DFT results

Crystal & Symmetry & Case & Method & Remark & Magnetic moment [μB/atom] & measured \\
\hline
ilmenite-type manganese metagermanate & R-3 & (0001) biaxial strain, ε = +1.6% & GGA-PBE & - & 0.00 & - \\
MnNBr & P-6m2 & at 1 GPa & r²SCANh & not the ground state & 1.33 & - \\
triclinic V$_{2}$FeMgO$_{6}$ & P1 & - & PBE+U & - & 0.20 & - \\
hexagonal NbCrN$_{2}$ & P-6m2 & - & r²SCAN & not the ground state & 0.40 & - \\
tetragonal ScFeLa$_{2}$O$_{6}$ & P4/mmm & - & PBEsol+U & - & 0.24 & - \\
NaLaVO4 & I4mm & +5.4% shear strain between [001] and [100] & LDA & - & 0.11 & - \\
cubic TiVSi & F-43m & - & r²SCAN & - & 1.45 & - \\
trigonal V$_{2}$ScYO$_{6}$ & P-3m1 & - & GGA-PBEsol & - & 0.33 & - \\
tetragonal Al$_{2}$GaMn$_{2}$Ge & P4mm & (001) biaxial strain, ε = +1.6% & GGA-PBE & - & 0.63 & - \\
rhombohedral CrNb$_{4}$CN$_{4}$ & R3m & - & GGA-PBEsol & - & 0.23 & - \\
tetragonal VTaSe$_{5}$ & I4mm & - & GGA-PBE & - & 0.07 & - \\
trigonal Ta$_{2}$Zn$_{2}$Mn$_{2}$O$_{9}$ & P-3c1 & - & PBE+U & - & 0.00 & - \\
cubic Sn$_{3}$Fe$_{13}$ & Pm-3m & at a pressure of 2.5 GPa & GGA-PBE & - & 1.72 & - \\
rhombohedral Fe$_{3}$Cr & R-3m & - & r²SCAN & not the ground state; doubtful & 1.47 & - \\
cubic AlCuCo & F-43m & +1.5% biaxial (111) strain at constant perpendicular cell length & GGA-PBEsol & - & 0.28 & - \\
monoclinic Ni$_{8}$CoFe$_{3}$ & P2/m & +0.75% [001] uniaxial strain & LDA & - & 1.29 & - \\
trigonal HfSnVSe$_{6}$ & P3m1 & - & GGA-PBE & - & 0.13 & - \\
tetragonal PbRuBa$_{2}$O$_{6}$ & P4/mmm & - & HSE06 & - & 0.30 & - \\
rhombohedral Co$_{2}$CdMgO$_{4}$ & R3m & - & vdW-DF-C09 & - & 0.73 & - \\
trigonal Re$_{2}$S$_{2}$SeTe & P3m1 & - & GGA-PBE & - & 0.00 & - \\
Sb2V2P3Cl3 & Pmm2 & at 1 GPa & GGA-PBEsol & - & 0.38 & - \\
cubic ZnGd & Pm-3m & at a pressure of 4 GPa & GGA-PBE & - & 3.73 & ZnGd (CsCl-type cubic, Pm-3m) at ambient pressure: saturation moment per atom = 3.68 μB (5 K, SQUID magnetometry) \\
trigonal SnVSe$_{4}$ & P-3m1 & - & r²SCAN & - & 0.19 & - \\
cubic Eu$_{3}$SrO$_{4}$ & Pm-3m & in the unit cell of BaEu$_{3}$O$_{4}$ & PBEsol+U & - & 2.62 & - \\